Calculated properties

We ran SevenNet-l3i5 (machine-learned potential) on the (11-20) surface of Ga4PAs3 (R3m) (4.0 Å film) and found that its γ_surf is 0.48 J m-2.
When Cr on the Mo site in Mo1 S4 W1 (P-3m1) (1/8 substitution) is calculated with HSE06 (remark: doubtful), the calculated width of the largest electronic gap close to EF is 0.906 eV and the calculated HOMO-LUMO gap is 0.906 eV. Measurements on undoped Mo1 S4 W1 (alloy, P63/mmc) find a band gap of 1.4 eV (photoluminescence at ambient conditions).
When a (0001) film of Cu (about 15 Å thick, with Ag for the outermost Cu) is calculated with PBEsol, the near-Fermi-level density of states (DOS, window half-width ≈ 0.2 eV) is 0.306 states/eV per atom.
When the S3 Sb4 Te3(010) surface (C2/m) (4.1-Å-thick slab) is calculated with LDA, the γ_surf is 0.29 J m-2.
We ran MACE-MPA-0 (machine-learned potential) on Au1 Cs3 Ge4 (Pmmn) and found that its cell volume per atom is 37.9 Å³/atom. Experimentally, it has a volume of 35.69 Å³/atom (diffraction).
We ran HSE06@PBE on Hf1 Pt1 S2 Se2 (Pm) and found that its calculated band gap is 1.16 eV.
When the zinc-blende MgSe(110) surface (F-43m) (8.4-Å-thick slab) is calculated with r2SCAN, the γ_surf is 0.54 J m-2.
When P on the Ge site (site 1 of 6) in Ge6 Si5 Sn1 (P3m1) (1/24 substitution) is calculated with PBEsol, the cell parameter a is 3.993 angstrom, the lattice constant c is 19.43 angstrom, the mean distance between the dopant and its 4 nearest neighbours is 2.363 angstrom and the ΔV_atom/V_atom is -0.500 %.